DFT results

ZrTiSi2 (Pmm2), at 5 GPa
functional: GGA-PBE
length of lattice vector a: 3.750 Å
cell length b: 3.854 Å
c lattice constant: 4.355 Å
crystal density: 5.152 g/cm^3
average nearest-neighbor distance: 2.689 Å
shortest Ti–X distance (X in the first shell): 2.689 Å

CaZn2Sb2 (P-3m1)
functional: r2SCAN meta-GGA
length of lattice vector a: 4.444 Å
c lattice constant: 7.470 Å
crystal density: 5.385 g/cm^3
average nearest-neighbor distance: 2.794 Å
measured: a = 4.441 Å

rhombohedral gallium lead silicide (Ga₄PbSi) (No. 160)
functional: GGA-PBEsol
length of lattice vector a: 3.896 Å
c lattice constant: 28.45 Å
crystal density: 6.851 g/cm^3
average nearest-neighbor distance: 2.682 Å
shortest Si–X distance (X in the first shell): 2.572 Å
maximum first-shell bond length around silicon: 2.679 Å

KLiNb2O6 (R32), at 3 GPa
functional: GGA-PBEsol
length of lattice vector a: 5.428 Å
c lattice constant: 13.68 Å
crystal density: 4.677 g/cm^3
average nearest-neighbor distance: 2.051 Å
shortest K–X distance (X in the first shell): 2.529 Å
maximum first-shell bond length around potassium: 2.900 Å

trigonal ruthenium iridium bromide (RuIrBr₆) (No. 162)
functional: PBE+D3(BJ)
length of lattice vector a: 6.470 Å
c lattice constant: 5.862 Å
crystal density: 6.038 g/cm^3
average nearest-neighbor distance: 2.504 Å

hexagonal CoCu intermetallic (No. 194), +0.8% uniaxial strain along [1-100]
functional: GGA-PBEsol
length of lattice vector a: 2.468 Å
c lattice constant: 8.316 Å
crystal density: 9.327 g/cm^3
average nearest-neighbor distance: 2.447 Å
shortest Co–X distance (X in the first shell): 2.447 Å
maximum first-shell bond length around cobalt: 2.519 Å

tetragonal Hf₄NiBi₂ intermetallic (No. 140)
functional: GGA-PBE
length of lattice vector a: 11.16 Å
c lattice constant: 5.081 Å

orthorhombic zirconium niobium nitride (ZrNb₅N₆) (No. 65)
functional: r2SCAN meta-GGA
length of lattice vector a: 4.419 Å
cell length b: 13.40 Å
c lattice constant: 4.449 Å
crystal density: 8.066 g/cm^3
average nearest-neighbor distance: 2.188 Å
shortest N–X distance (X in the first shell): 2.161 Å

Co2Si-type dinickel germanide, -0.75% biaxial strain in the (010) plane
functional: GGA-PBE
length of lattice vector a: 5.120 Å
cell length b: 3.869 Å
c lattice constant: 7.219 Å
crystal density: 8.825 g/cm^3
average nearest-neighbor distance: 2.394 Å
shortest Ni–X distance (X in the first shell): 2.375 Å

monoclinic GeSi₂N₄ (No. 6)
functional: GGA-PBEsol
length of lattice vector a: 7.740 Å
cell length b: 2.966 Å
c lattice constant: 7.768 Å
crystal density: 3.962 g/cm^3
average nearest-neighbor distance: 1.749 Å
lattice angle β of the conventional cell: 119.7 °

Ag9InSnBi (Amm2), +0.75% uniaxial strain along [100]
functional: GGA-PBEsol
length of lattice vector a: 4.211 Å
cell length b: 5.953 Å
c lattice constant: 17.77 Å
crystal density: 10.54 g/cm^3
average nearest-neighbor distance: 2.898 Å
shortest Ag–X distance (X in the first shell): 2.872 Å

orthorhombic LiMoPO₅ (No. 62), +0.5% biaxial strain in the (100) plane
functional: DFT-LDA
length of lattice vector a: 7.275 Å
cell length b: 6.538 Å
c lattice constant: 7.294 Å
crystal density: 4.095 g/cm^3
average nearest-neighbor distance: 1.682 Å
shortest Mo–X distance (X in the first shell): 1.883 Å

rhombohedral cobalt platinum silicide (Co₃PtSi₄) (No. 146)
functional: GGA-PBEsol
length of lattice vector a: 6.363 Å
c lattice constant: 7.904 Å
crystal density: 8.703 g/cm^3
average nearest-neighbor distance: 2.350 Å
shortest Pt–X distance (X in the first shell): 2.418 Å
maximum first-shell bond length around platinum: 2.784 Å

trigonal ordered Sc₀.₅Al₀.₅N (No. 156), -3% biaxial strain in the (0001) plane
functional: GGA-PBE
length of lattice vector a: 3.240 Å
c lattice constant: 5.365 Å
crystal density: 3.402 g/cm^3
average nearest-neighbor distance: 1.940 Å
shortest Al–X distance (X in the first shell): 1.895 Å
maximum first-shell bond length around aluminum: 1.954 Å

orthorhombic ruthenium nickel germanide (RuNiGe₂) (No. 31)
functional: GGA-PBE
length of lattice vector a: 3.187 Å
cell length b: 5.648 Å
c lattice constant: 6.419 Å
crystal density: 8.767 g/cm^3
average nearest-neighbor distance: 2.424 Å

tetragonal NaO₄I (No. 88)
functional: DFT-LDA
length of lattice vector a: 5.202 Å
c lattice constant: 11.36 Å
crystal density: 4.622 g/cm^3
average nearest-neighbor distance: 1.889 Å
shortest I–X distance (X in the first shell): 1.783 Å
maximum first-shell bond length around iodine: 1.783 Å
measured: a = 5.33, c = 11.95 Å (H0_4 type), density = 4174 kg/m³ (tetragonal, 298 K)

trigonal SnGe₆C (No. 156), +3% uniaxial strain along [0001]
functional: r2SCAN meta-GGA
length of lattice vector a: 3.881 Å
c lattice constant: 13.24 Å
crystal density: 5.447 g/cm^3
average nearest-neighbor distance: 2.313 Å
shortest Ge–X distance (X in the first shell): 2.023 Å
maximum first-shell bond length around germanium: 2.738 Å

trigonal B₂CS (No. 156)
functional: rev-vdW-DF2
length of lattice vector a: 2.864 Å
c lattice constant: 5.508 Å
crystal density: 2.789 g/cm^3
average nearest-neighbor distance: 1.707 Å

orthorhombic In₄PAs₂Sb (No. 38)
functional: GGA-PBE
length of lattice vector a: 4.413 Å
cell length b: 8.854 Å
c lattice constant: 12.48 Å
crystal density: 5.188 g/cm^3
average nearest-neighbor distance: 2.656 Å
shortest In–X distance (X in the first shell): 2.617 Å

rhombohedral aluminum hafnium zirconium carbide (Al₄HfZrC₅) (No. 160), -2.4% biaxial strain in the (0001) plane
functional: GGA-PBEsol
length of lattice vector a: 3.241 Å
c lattice constant: 41.20 Å
crystal density: 5.816 g/cm^3
average nearest-neighbor distance: 2.051 Å
shortest Zr–X distance (X in the first shell): 2.320 Å
maximum first-shell bond length around zirconium: 2.340 Å

orthorhombic cobalt platinum silicide (Co₂PtSi₆) (No. 71)
functional: GGA-PBEsol
length of lattice vector a: 3.813 Å
cell length b: 5.594 Å
c lattice constant: 11.43 Å
crystal density: 6.561 g/cm^3
average nearest-neighbor distance: 2.324 Å
shortest Si–X distance (X in the first shell): 2.298 Å

rhombohedral scandium tantalum carbide (ScTaC₂) (No. 166)
functional: GGA-PBEsol
length of lattice vector a: 3.173 Å
c lattice constant: 15.79 Å
crystal density: 9.047 g/cm^3
average nearest-neighbor distance: 2.234 Å

matlockite-type BaFCl (No. 129)
functional: GGA-PBE
length of lattice vector a: 4.427 Å
c lattice constant: 7.320 Å
crystal density: 4.440 g/cm^3
average nearest-neighbor distance: 2.861 Å
shortest Ba–X distance (X in the first shell): 2.672 Å
maximum first-shell bond length around barium: 2.672 Å
measured: a = 4.39, c = 7.23 Å (E0_1 type), density = 4.51 g/cm³ (tetragonal, 291 K)

AuCuI2 (R3m), at 1.5 GPa
functional: GGA-PBE
length of lattice vector a: 4.364 Å
c lattice constant: 21.91 Å
crystal density: 7.089 g/cm^3
average nearest-neighbor distance: 2.632 Å
average distance from the I site to its first coordination shell: 2.644 Å

trigonal TaW₃S₇Se (No. 156), +1.5% biaxial strain in the (0001) plane
functional: PBE+D3(BJ)
length of lattice vector a: 3.254 Å
c lattice constant: 24.21 Å
crystal density: 7.751 g/cm^3
average nearest-neighbor distance: 2.443 Å
shortest W–X distance (X in the first shell): 2.419 Å
maximum first-shell bond length around tungsten: 2.538 Å

hexagonal GeSb4Te7 (P-3m1)
functional: r²SCAN+rVV10
length of lattice vector a: 4.275 Å
c lattice constant: 24.10 Å
crystal density: 6.326 g/cm^3
average nearest-neighbor distance: 3.010 Å
shortest Sb–X distance (X in the first shell): 2.998 Å
maximum first-shell bond length around antimony: 3.178 Å
measured: a = 4.27, c = 23.84 Å (powder, X-ray diffraction), density = 6.503 g/cm³ (trigonal, calculated from lattice parameters)

monoclinic calcium manganese oxide (CaMn₅O₈) (No. 5)
functional: PBE+U
length of lattice vector a: 8.386 Å
cell length b: 8.272 Å
c lattice constant: 6.520 Å
lattice angle β of the conventional cell: 129.9 °

orthorhombic ordered TlCl₀.₅I₀.₅ (No. 38), -1.5% uniaxial strain along [100]
functional: GGA-PBEsol
length of lattice vector a: 4.829 Å
cell length b: 4.556 Å
c lattice constant: 12.29 Å
crystal density: 7.011 g/cm^3
average nearest-neighbor distance: 3.080 Å
shortest Cl–X distance (X in the first shell): 2.920 Å

orthorhombic zirconium nickel silicide (ZrNiSi₂) (No. 31), -1.6% biaxial strain in the (001) plane
functional: GGA-PBE
length of lattice vector a: 3.815 Å
cell length b: 5.624 Å
c lattice constant: 5.309 Å
crystal density: 6.009 g/cm^3
average nearest-neighbor distance: 2.439 Å
shortest Si–X distance (X in the first shell): 2.333 Å

cubic CoPt intermetallic (No. 221)
functional: GGA-PBE
length of lattice vector a: 3.012 Å
crystal density: 15.43 g/cm^3
average nearest-neighbor distance: 2.609 Å
minimum nearest-neighbour distance for Pt: 2.609 Å
measured: CoPt (P4/mmm): density = 15.5 g/cm³ (equiatomic permanent-magnet alloy)

tetragonal SnPbSeTe (No. 123)
functional: r2SCAN meta-GGA
length of lattice vector a: 4.466 Å
c lattice constant: 6.278 Å
crystal density: 7.063 g/cm^3
average nearest-neighbor distance: 3.139 Å
shortest Te–X distance (X in the first shell): 3.139 Å
maximum first-shell bond length around tellurium: 3.158 Å

hexagonal ThAu₂ intermetallic (No. 191), at 1.5 GPa
functional: r2SCAN meta-GGA
length of lattice vector a: 4.765 Å
c lattice constant: 3.422 Å
crystal density: 15.45 g/cm^3
average nearest-neighbor distance: 2.914 Å
shortest Au–X distance (X in the first shell): 2.751 Å
maximum first-shell bond length around gold: 2.751 Å
measured: ThAu2 (AlB2 type, P6/mmm) at ambient pressure: a = 4.74, c = 3.402 Å